Compound; Space group; System; Method; Result; experimental value
Ba2CuPdO4; Imma; -; r2SCAN meta-GGA; ΔHf -1.77 eV per atom; -
Cr3Mn3BP2; P-62m; -; DFT (PBE); "volumetric mass density 6.53 g/cm³; signed distance to the hull of all other phases (positive above) 96 meV/atom; E_coh 4.52 eV per atom; density of states at the Fermi level 0.67 per eV per atom"; -
YCo2Si2; I4/mmm; spin polarisation off; r2SCAN meta-GGA; ΔHf -0.76 eV per atom; -
MgNi3B2; P6_222; -; r2SCAN meta-GGA; ΔHf -0.39 eV per atom; -
CaMg2N2; P-3m1; -; an optimally tuned hybrid; calculated bandgap 3.62 eV; band gap 3.2 eV (trigonal P-3m1, powder, 300 K, diffuse reflectance)
LiMn3O6; C2/m; element: Li; r2SCAN+U; "mean binding energy of the Li 3.54 eV per atom; mean voltage for removing all the Li 3.54 V; swelling with the Li, against the emptied crystal 8.1 %; energy above rivals with all the Li removed 52 meV per atom; mean voltage of taking out all its Li 3.54 V"; -
CsNaTe2; P63/mmc; -; HSE06 hybrid DFT; calculated Eg (direct) 1.08 eV; -
Co4H; P-3m1; -; r2SCAN meta-GGA; magnetic moment 1.37 μB/atom; -
GdTa4C5; R-3m; compare: mixture; PBEsol against the same mixture; PBEsol decomposition energy ΔE_decomp (compound minus competing-phase mixture) -3 meV/atom; -
GdScBi; I4/mmm; -; DFT (PBE); calculated bandgap 0.00 eV; -
Th2GeO6; Ccce; -; DFT (PBEsol); cell volume per atom 13.1 Å^3/atom; -
Lu4IrAu3; Pm; no spin; r2SCAN meta-GGA; "volumetric mass density 14.21 g/cm³; E_coh 5.29 eV per atom; density of states at the Fermi level 0.49 per eV per atom"; -